First-principles data

At the r²SCAN, from the optical spectrum level, PrPtSb (space group #186) shows a plasma energy of the free electrons of 2.25 eV.
According to r²SCAN, Sc6As3Se2 (space group C2/m) has a density of 4.56 g/cm³, an energy above competing phases of 56 meV/atom, a cohesive energy of 4.97 eV/atom and a states at Fermi level of 0.51 per eV per atom.
According to r²SCAN+U, a (001) slab of Ni2Ge3O8 (space group #12) has an ionization energy of 6.83 eV.
According to r²SCAN, a (123) slab of Ta6Mo5Co (space group #71) has a work function of 4.60 eV.
According to HSE06, tetragonal double perovskite barium holmium tantalate (remark: without spin-orbit coupling) has a density-of-states mass of the electrons in HSE06 of 1.83 mₑ, a complexity factor of the electrons in HSE06 of 4.9, an electron mass in HSE06, in the lightest direction of 0.47 mₑ, an electron mass in HSE06, in the heaviest direction of 0.77 mₑ, a least vertical distance from the electrons' band to the next, near its edge, in HSE06 of 0.00 eV and an assured complexity factor of the electrons in HSE06 of 4.9.
According to HSE06, Sr3Ag2O5 (space group #71) has a calculated band gap of 1.08 eV.
At the r²SCAN+rVV10 level, Pd2Se (space group Pnma) shows a shear modulus of 20 GPa and a Young's modulus of 58 GPa.
At the phonons alone in r²SCAN, at 300 K level, Th2NiC2 (space group #139) shows a mean free path of electrons at 300 K in r2SCAN of 15.6 nm.
According to r²SCAN, a (103) slab of TiTa2C3 (space group #71) has a surface energy of 1.79 J/m².
According to HSE06, potassium aluminum molybdate (space group #164) has a formation energy of -2.28 eV per atom.
At the r²SCAN with the coupling to phonons level, tungsten diarsenide (space group #12) shows a Sommerfeld coefficient γ in r2SCAN of 3.65 mJ/(mol K²).
Measurements on TlErS2 (R-3m) find a volume of 25.43 Å³/atom (diffraction). At the r²SCAN level, TlErS2 (space group R-3m) shows a volume of 25.6 Å³ per atom.
At the r²SCAN level, Ti3Ru4Si (space group #166) shows a formation energy of -0.89 eV per atom.
According to HSEsol, Sr2CdO2Cl2 (space group C2/m) has a calculated least direct gap of 5.12 eV, a density of 4.40 g/cm³ and an energy above competing phases of 18 meV/atom.
According to r²SCAN+rVV10, Ba2Ag2Te3 (space group #12) has a volume of 33.2 Å³ per atom.
According to HSE06, AgScSe2 (space group #156) has a calculated band gap of 2.07 eV.